Computed values

Task: estimate the DFT-PBEsol result for BaGeTeO6 (P-6c2).
Answer: formation energy -1.9 eV per atom

Task: estimate the DFT-PBEsol result for RhPtRuAl3 (P4mm).
Answer: formation energy -1.0 eV per atom

Q: What does RPA@r2SCAN give for TiMoSi (P4/nmm)?
A: The formation energy is -0.4 eV per atom.

Task: estimate the DFT-HSE06 result for PtCoZnGa (F-43m) (remark: not the ground state).
Answer: formation energy -0.6 eV per atom

Q: What does r2SCAN+SOC give for Zr2InZn (P4/mmm)?
A: The formation energy is -0.4 eV per atom.

Task: estimate the r2SCAN-L result for MgTiPt6 (P4/mmm).
Answer: formation energy -0.8 eV per atom

Q: What does DFT-PBEsol give for ordered HgS0.8Te0.2 (I-4m2)?
A: The formation energy is -0.2 eV per atom.

Task: estimate the SCAN+rVV10 result for KAgZrF6 (P312).
Answer: formation energy -3.2 eV per atom

Q: What does DFT (LDA) give for CdAl2O4 (P-42m)?
A: The formation energy is -2.6 eV per atom.
In experiments on CdAl2O4 (Fd-3m), the formation enthalpy is -1917 kJ/mol (298 K, Kubaschewski's thermochemical tables).

Q: What does DFT-PBEsol give for CsLuSTe (R3m)?
A: The formation energy is -1.6 eV per atom.

Task: estimate the DFT-r2SCAN result for La2NiGa (P4/mmm).
Answer: formation energy -0.4 eV per atom

Q: What does rev-vdW-DF2 give for NbW2Pd3 (P4/mmm) (remark: doubtful: it includes the strain energy of another functional's geometry)?
A: The formation energy is 0.0 eV per atom.

Task: estimate the PET-OMat-S (machine-learned potential) result for Pr2Fe3CuB4 (C222).
Answer: formation energy -0.3 eV per atom

Q: What does DFT-HSE06 give for Ni3Sn2Pb (R32)?
A: The formation energy is -0.2 eV per atom.

Q: What does DFT-HSE06 give for B7NAs6 (I-4m2)?
A: The formation energy is 0.0 eV per atom.

Task: estimate the HSE06+D3(BJ) result for ZrTi2S3Se3 (P3m1).
Answer: formation energy -1.5 eV per atom